In the lab, ZrGeO4 (I41/amd) shows a = 6.694, c = 6.265 Å (powder, X-ray diffraction). Calculations on zirconium germanate [I4_1/amd] with r2SCAN yield a lattice constant a of 6.712 Å, a lattice constant c of 6.275 Å, a density of 5.353 g/cm³, a mean distance to the nearest neighbour of 1.807 Å, a shortest distance from Ge to its first shell of neighbours of 1.743 Å and a longest distance from Ge to its first shell of neighbours of 1.743 Å.
With HSE06, we obtain for Cs2Al2As2S [C2/m] (at 6 GPa) a lattice constant a of 12.76 Å, a lattice constant b of 3.919 Å, a lattice constant c of 8.485 Å, a density of 4.657 g/cm³, a mean distance to the nearest neighbour of 2.591 Å and a shortest distance from As to its first shell of neighbours of 2.441 Å.
Calculations on Sn4TiS4Se6 [P3m1] (pressurized to 2 GPa) with r²SCAN+D3(BJ) yield a lattice constant a of 3.685 Å, a lattice constant c of 29.16 Å, a density of 5.448 g/cm³, a mean distance to the nearest neighbour of 2.596 Å, a shortest distance from Sn to its first shell of neighbours of 2.573 Å and a longest distance from Sn to its first shell of neighbours of 2.668 Å.
With HSE06, we obtain for SiSSe [Cc] (remark: doubtful: two programs disagree under PBEsol) a lattice constant a of 8.139 Å and a lattice constant b of 8.198 Å.
With r2SCAN, we obtain for In4GaAsSb4 [Imm2] (pressurized to 6 GPa) a lattice constant a of 4.368 Å, a lattice constant b of 4.366 Å, a lattice constant c of 30.88 Å, a density of 6.153 g/cm³, a mean distance to the nearest neighbour of 2.649 Å and a shortest distance from In to its first shell of neighbours of 2.599 Å.
Calculations on YNi3Cu2 [P6/mmm] with r2SCAN yield a lattice constant a of 4.908 Å, a lattice constant c of 3.925 Å, a density of 7.952 g/cm³, a mean distance to the nearest neighbour of 2.489 Å, a shortest distance from Ni to its first shell of neighbours of 2.420 Å and a longest distance from Ni to its first shell of neighbours of 2.454 Å.
Measurements on NaO2Cl (C2/c) find b = 6.442 Å (diffraction, on the paper's own axes). Measurements on unstrained NaO2Cl (C2/c) find a density of 2.468 g/cm³. With r2SCAN, we obtain for NaO2Cl [C2/c] (+1% axial strain in the [001] direction) a lattice constant a of 6.501 Å, a lattice constant b of 6.383 Å, a lattice constant c of 6.495 Å, a density of 2.538 g/cm³, a mean distance to the nearest neighbour of 1.779 Å and a shortest distance from Na to its first shell of neighbours of 2.394 Å.
Calculations on Pd2Cu2InSn [I4mm] ((110)-plane biaxial strain: -0.8%) with r2SCAN yield a lattice constant a of 3.795 Å, a lattice constant c of 13.72 Å, a density of 9.638 g/cm³, a mean distance to the nearest neighbour of 2.638 Å, a shortest distance from Pd to its first shell of neighbours of 2.598 Å and a longest distance from Pd to its first shell of neighbours of 2.817 Å.
Calculations on YbLu3Co8 [P-4m2] with PBEsol yield a lattice constant a of 4.929 Å, a lattice constant c of 6.953 Å and a mean distance from Lu to its 16 nearest neighbours of 2.919 Å.
As measured, unstrained CdSe (P63mc) has a = 6.05 Å and a density of 5.66 g/cm³. Calculations on wurtzite CdSe [P63mc] (+0.8% biaxial strain in the (11-20) plane) with r2SCAN yield a lattice constant a of 4.360 Å, a lattice constant c of 7.141 Å, a density of 5.453 g/cm³, a mean distance to the nearest neighbour of 2.662 Å, a shortest distance from Cd to its first shell of neighbours of 2.662 Å and a longest distance from Cd to its first shell of neighbours of 2.671 Å.
Calculations on Al5AsSb4 [R3m] (pressurized to 3 GPa) with HSE06 yield a lattice constant a of 4.228 Å, a lattice constant c of 51.86 Å, a density of 4.324 g/cm³, a mean distance to the nearest neighbour of 2.566 Å, a shortest distance from As to its first shell of neighbours of 2.438 Å and a longest distance from As to its first shell of neighbours of 2.535 Å.
With HSE06, we obtain for Mg2AgInSe4 [Cm] a lattice constant a of 15.55 Å, a lattice constant b of 4.261 Å, a lattice constant c of 7.418 Å, a density of 4.466 g/cm³, a mean distance to the nearest neighbour of 2.569 Å and a β of the conventional cell of 117.4 °.
Calculations on Ag2Cu2TiTe4 [I-42m] ((001)-plane biaxial strain: +0.75%) with HSE06 yield a lattice constant a of 6.162 Å, a lattice constant c of 12.95 Å, a density of 6.087 g/cm³, a mean distance to the nearest neighbour of 2.649 Å, a shortest distance from Ti to its first shell of neighbours of 2.635 Å and a longest distance from Ti to its first shell of neighbours of 2.635 Å.
Calculations on Sb3Se2 [R-3m] (-3.6% biaxial strain in the (0001) plane) with r2SCAN yield a lattice constant a of 3.954 Å, a lattice constant c of 30.93 Å, a density of 6.223 g/cm³, a mean distance to the nearest neighbour of 2.838 Å, a shortest distance from Se to its first shell of neighbours of 2.837 Å and a strain normal to the (0001) plane of 5.454 %.
Calculations on Mg2CdZnO4 [R-3m] with PBEsol yield a lattice constant a of 3.072 Å, a lattice constant c of 30.38 Å, a density of 5.826 g/cm³, a mean distance to the nearest neighbour of 2.150 Å, a shortest distance from Mg to its first shell of neighbours of 2.114 Å and a longest distance from Mg to its first shell of neighbours of 2.129 Å.
Calculations on PbTl2Se2O8 [R-3m] with r2SCAN yield a lattice constant a of 5.781 Å, a lattice constant c of 22.23 Å, a density of 6.985 g/cm³ and a mean distance to the nearest neighbour of 1.881 Å.
With r²SCAN+rVV10, we obtain for PtMnTe4 [P2/m] (remark: not the ground state) a lattice constant a of 5.563 Å, a lattice constant b of 4.008 Å, a lattice constant c of 6.942 Å, a density of 8.156 g/cm³, a mean distance to the nearest neighbour of 2.705 Å and a β of the conventional cell of 90.10 °.
With r2SCAN, we obtain for Mg4In3Ga [P4/mmm] a lattice constant a of 3.207 Å, a lattice constant c of 16.88 Å, a density of 4.891 g/cm³ and a mean distance to the nearest neighbour of 3.062 Å.
With r2SCAN, we obtain for MgCd2HgTe4 [Amm2] a lattice constant a of 4.632 Å, a lattice constant b of 9.234 Å, a lattice constant c of 13.07 Å, a density of 5.704 g/cm³ and a mean distance to the nearest neighbour of 2.822 Å.
Calculations on Cd4Zn2Se5Te [P3m1] (pressurized to 2 GPa) with r2SCAN yield a lattice constant a of 4.205 Å, a lattice constant c of 21.00 Å, a density of 5.695 g/cm³, a mean distance to the nearest neighbour of 2.565 Å, a shortest distance from Se to its first shell of neighbours of 2.440 Å and a longest distance from Se to its first shell of neighbours of 2.624 Å.
Calculations on Rh2AlSi2 [C2/m] with r2SCAN yield a lattice constant a of 7.114 Å, a lattice constant b of 4.108 Å, a lattice constant c of 4.914 Å, a density of 6.682 g/cm³, a mean distance to the nearest neighbour of 2.396 Å and a mean distance from Al to its 6 nearest neighbours of 2.515 Å.
Calculations on MoTiSiGe3 [C2] ((010)-plane biaxial strain: -0.75%) with r2SCAN yield a lattice constant a of 4.806 Å, a lattice constant b of 8.684 Å, a lattice constant c of 4.920 Å, a density of 7.223 g/cm³, a mean distance to the nearest neighbour of 2.542 Å and a shortest distance from Si to its first shell of neighbours of 2.513 Å.
When MgSe (Fm-3m) is measured, a = 5.45 Å (rock-salt, 298 K) and the density is 4.21 g/cm³ (rock salt). With r2SCAN, we obtain for rock-salt MgSe [Fm-3m] a lattice constant a of 5.472 Å, a density of 4.186 g/cm³, a mean distance to the nearest neighbour of 2.736 Å and a mean distance from Mg to its 6 nearest neighbours of 2.736 Å.
With r2SCAN, we obtain for Zn5SeTe4 [I-4] a lattice constant a of 9.524 Å, a lattice constant c of 6.023 Å, a density of 5.570 g/cm³ and a mean distance to the nearest neighbour of 2.557 Å.
With r2SCAN, we obtain for Sc2InAl2N5 [R-3m] (pressurized to 12 GPa) a lattice constant a of 3.035 Å, a lattice constant c of 37.31 Å, a density of 5.500 g/cm³, a mean distance to the nearest neighbour of 2.120 Å, a shortest distance from Sc to its first shell of neighbours of 2.185 Å and a longest distance from Sc to its first shell of neighbours of 2.185 Å.
Calculations on Zn7S4Te3 [R3m] with r2SCAN yield a lattice constant a of 4.039 Å, a lattice constant c of 69.18 Å, a density of 4.938 g/cm³ and a mean distance to the nearest neighbour of 2.422 Å.
With PBEsol, we obtain for Ba3Ti2O7 [Fmm2] (pressurized to 5 GPa) a lattice constant a of 5.567 Å, a lattice constant b of 20.88 Å, a lattice constant c of 5.567 Å, a density of 6.363 g/cm³, a mean distance to the nearest neighbour of 2.140 Å and a shortest distance from Ba to its first shell of neighbours of 2.660 Å.
With r2SCAN, we obtain for Ga2SbS4 [I4/m] ((001)-plane biaxial strain: +1.6%) a lattice constant a of 7.530 Å, a lattice constant c of 6.078 Å, a density of 3.753 g/cm³, a mean distance to the nearest neighbour of 2.365 Å, a shortest distance from S to its first shell of neighbours of 2.297 Å and a longest distance from S to its first shell of neighbours of 2.297 Å.
With r2SCAN, we obtain for In2Ga2AlN5 [R3m] a lattice constant a of 3.297 Å, a lattice constant c of 40.83 Å, a density of 6.040 g/cm³ and a mean distance to the nearest neighbour of 1.959 Å.
With PBEsol, we obtain for Bi2O2S [C2/c] a lattice constant a of 9.873 Å, a lattice constant b of 6.562 Å, a lattice constant c of 6.808 Å, a density of 8.614 g/cm³, a mean distance to the nearest neighbour of 2.335 Å and a β of the conventional cell of 122.6 °.
With r2SCAN, we obtain for InGa2N2As [Imm2] (-1.5% biaxial strain in the (001) plane) a lattice constant a of 3.435 Å, a lattice constant b of 3.574 Å, a lattice constant c of 15.43 Å, a density of 6.262 g/cm³, a mean distance to the nearest neighbour of 2.093 Å and a shortest distance from As to its first shell of neighbours of 2.358 Å.
With r2SCAN, we obtain for Mg2NiN2 [C2/m] (+1.5% biaxial strain in the (001) plane) a lattice constant a of 10.57 Å, a lattice constant b of 4.165 Å, a lattice constant c of 6.645 Å, a density of 3.666 g/cm³, a mean distance to the nearest neighbour of 1.933 Å and a shortest distance from Ni to its first shell of neighbours of 1.793 Å.